Crystal & Space group & observed & Method & Remark & Result \\
\hline
Ge$_{4}$Ir$_{3}$V & No. 6 & - & r²SCAN & - & largest atomic moment 1.74 μB; magnetisation 0.00 T; size of the spin polarisation at Fermi level 0.0 %; lead of parallel spins over the best other order -42 meV per magnetic atom \\
ordered Rb$_{0.5}$K$_{0.5}$MnP & No. 99 & - & r²SCAN & - & largest atomic moment 3.92 μB; magnetisation 0.00 T; lead of parallel spins over the best other order -440 meV per magnetic atom \\
Co$_{15}$Mn$_{2}$Y$_{2}$ & No. 166 & - & r²SCAN & - & largest atomic moment 3.48 μB; magnetisation 1.50 T; size of the spin polarisation at Fermi level 46 %; lead of parallel spins over the best other order 113 meV per magnetic atom \\
Al$_{3}$NiO$_{8}$Zn$_{2}$ & No. 160 & - & r2SCAN+U & - & largest atomic moment 1.77 μB; magnetisation 0.26 T; size of the spin polarisation at Fermi level 99 %; lead of parallel spins over the best other order 31 meV per magnetic atom \\
CoLa$_{3}$O$_{6}$ & No. 36 & - & r2SCAN+U & - & largest atomic moment 2.78 μB; magnetisation 0.29 T; lead of parallel spins over the best other order 1 meV per magnetic atom \\
Co2P & Pnma & - & GGA-PBE & - & largest atomic moment 0.24 μB; magnetisation 0.13 T; size of the spin polarisation at Fermi level 43 %; lead of parallel spins over the best other order 1 meV per magnetic atom \\
beta-cobalt(II) pyroarsenate & - & - & r²SCAN & - & largest atomic moment 2.58 μB; magnetisation 0.00 T; lead of parallel spins over the best other order -17 meV per magnetic atom \\
Sc3V2Pt3 & P63/mcm & - & r²SCAN & - & largest atomic moment 1.78 μB; magnetisation 0.00 T; size of the spin polarisation at Fermi level 0.0 %; lead of parallel spins over the best other order -88 meV per magnetic atom \\
Cl$_{10}$Cu$_{3}$Mn$_{2}$ & No. 12 & - & r²SCAN & - & largest atomic moment 4.17 μB; magnetisation 0.26 T; size of the spin polarisation at Fermi level 100 % \\
FeReO4 & Immm & - & r²SCAN & - & largest atomic moment 3.71 μB; magnetisation 0.73 T; size of the spin polarisation at Fermi level 100 %; lead of parallel spins over the best other order 88 meV per magnetic atom \\
MnH2BO3(OH) & P21 & - & GGA-PBE & - & largest atomic moment 3.82 μB; magnetisation 0.00 T; lead of parallel spins over the best other order -186.4 meV per magnetic atom \\
Gd(OH)2Cl & P4mm & - & r2SCAN+rVV10 & - & largest atomic moment 6.83 μB; magnetisation 0.00 T; lead of parallel spins over the best other order -2 meV per magnetic atom \\
YNi2B2 & I4/mmm & - & r²SCAN & - & largest atomic moment 0.27 μB; magnetisation 0.14 T; size of the spin polarisation at Fermi level 14 %; lead of parallel spins over the best other order 1 meV per magnetic atom \\
BiNi$_{3}$RbS$_{2}$ & No. 166 & - & r2SCAN+rVV10 & the magnetic order is undecided & largest atomic moment 0.38 μB; magnetisation 0.09 T; size of the spin polarisation at Fermi level 27 %; lead of parallel spins over the best other order 0.0 meV per magnetic atom \\
TcFe2ZnO6 & No. 146 & - & r²SCAN & - & largest atomic moment 3.80 μB; magnetisation 0.34 T; lead of parallel spins over the best other order -292 meV per magnetic atom \\
Gd$_{2}$MnO$_{6}$Ti & No. 14 & - & GGA-PBE & - & largest atomic moment 6.76 μB; magnetisation 0.87 T; lead of parallel spins over the best other order -33 meV per magnetic atom \\
FeO$_{5}$Ra$_{3}$ & No. 97 & - & r²SCAN & - & largest atomic moment 2.83 μB; magnetisation 0.00 T; lead of parallel spins over the best other order -2 meV per magnetic atom \\
CrGe$_{2}$LiO$_{6}$ & No. 15 & CrGe2LiO6 (monoclinic pyroxene, low-temperature, P21/c): ordered moment 2.33 μB (powder, for Cr, neutron diffraction) & r2SCAN+U & - & largest atomic moment 2.41 μB; magnetisation 0.00 T; lead of parallel spins over the best other order -5 meV per magnetic atom \\
Ce$_{2}$Cu$_{2}$LiSi$_{3}$ & No. 63 & - & r²SCAN & - & largest atomic moment 0.98 μB; magnetisation 0.00 T; size of the spin polarisation at Fermi level 0.0 %; lead of parallel spins over the best other order -21 meV per magnetic atom \\
EuMg2Bi2 & P-3m1 & saturation moment per atom 1.36 μB (trigonal CaAl2Si2-type, single crystal, 2 K, SQUID magnetometry) & GGA-PBE & - & largest atomic moment 6.90 μB; magnetisation 0.51 T; size of the spin polarisation at Fermi level 99 %; lead of parallel spins over the best other order 1 meV per magnetic atom \\
CoLa$_{2}$NiO$_{6}$ & No. 148 & - & HSE & - & largest atomic moment 1.63 μB; magnetisation 0.31 T; lead of parallel spins over the best other order 25 meV per magnetic atom \\
O$_{6}$ScTi$_{3}$ & No. 146 & - & r²SCAN & the magnetic order is undecided & largest atomic moment 0.78 μB; magnetisation 0.32 T; size of the spin polarisation at Fermi level 98 %; lead of parallel spins over the best other order 3 meV per magnetic atom \\
Li4Co3CrO8 & P3m1 & - & r2SCAN+U & - & largest atomic moment 2.37 μB; magnetisation 0.00 T; lead of parallel spins over the best other order -102 meV per magnetic atom \\
CoLiNaS$_{2}$ & No. 156 & - & HSE & - & largest atomic moment 2.53 μB; magnetisation 0.00 T; lead of parallel spins over the best other order -34 meV per magnetic atom \\
BaMnCrF7 & Imma & - & GGA-PBE & - & largest atomic moment 3.84 μB; magnetisation 0.54 T; size of the spin polarisation at Fermi level 100 %; lead of parallel spins over the best other order 12.3 meV per magnetic atom \\
C15b LaMgNi$_{4}$ & - & - & r²SCAN & the magnetic order is undecided & largest atomic moment 0.24 μB; magnetisation 0.09 T; size of the spin polarisation at Fermi level 59 %; lead of parallel spins over the best other order 4 meV per magnetic atom \\
FeBr$_{2}$·2H$_{2}$O & No. 12 & - & r2SCAN+U+rVV10 & - & largest atomic moment 3.42 μB; magnetisation 0.00 T; lead of parallel spins over the best other order -2 meV per magnetic atom \\
Cs3CoCl5 & I4/mcm & ordered moment 3.2 μB (tetragonal, for Co, neutron diffraction) & r2SCAN+rVV10 & the magnetic order is undecided & largest atomic moment 2.48 μB; magnetisation 0.12 T; lead of parallel spins over the best other order 0.0 meV per magnetic atom \\
GdLuS$_{3}$ & No. 63 & - & r2SCAN+rVV10 & - & largest atomic moment 6.97 μB; magnetisation 0.74 T; lead of parallel spins over the best other order 0.0 meV per magnetic atom \\
CuFe$_{2}$S$_{4}$Tl & No. 42 & - & r2SCAN+rVV10 & - & largest atomic moment 3.33 μB; magnetisation 0.00 T; lead of parallel spins over the best other order -447 meV per magnetic atom \\
FeCo6Cu & R-3m & - & r²SCAN & - & largest atomic moment 3.00 μB; magnetisation 1.87 T; size of the spin polarisation at Fermi level 67 %; lead of parallel spins over the best other order 196.9 meV per magnetic atom \\
ordered LiFeTe$_{0.5}$Se$_{1.5}$ & No. 5 & - & r²SCAN & - & largest atomic moment 3.47 μB; magnetisation 0.00 T; lead of parallel spins over the best other order -432 meV per magnetic atom \\